Calculated properties

crystal	symmetry	system	method	volume per atom [Å^3/atom]	experiment
GeSi2	I-4m2	-1% biaxial strain in the (001) plane	LDA	20.4	-
Fe-Co-Ni compound FeCoNi₂	Cm, monoclinic	+2% equibiaxial strain in (001)	MEAM (force field)	11.5	-
wurtzite InN	P63mc	+1.5% biaxial strain in the (0001) plane	GFN1-xTB (tight binding)	17.7	unstrained InN (P63mc): volume 15.39 Å³/atom (diffraction)
Ca-Mg-Tb-Mn compound CaMg₂Tb₂Mn₁₃	R3̄m, rhombohedral	-	PBE	15.6	-
ordered W₀.₅Mo₀.₅Se₁.₅Te₀.₅	P3m1, trigonal	uniaxial [11̄00] strain of -0.75%	PET-OMat-S+D3(BJ) (machine-learned potential)	20.8	-
niobium tungsten tantalum germanide NbWTa₂Ge₈	Pmmm, orthorhombic	-	PET-OMAD-S (machine-learned potential)	15.7	-
ordered Ge₀.₅Si₀.₅O₂	P3̄m1, trigonal	-	PBE	19.2	-
barium zirconium lead oxide Ba₂ZrPbO₆	P4/mmm, tetragonal	+2.4% equibiaxial strain in (001)	SevenNet-l3i5 (machine-learned potential)	16.5	-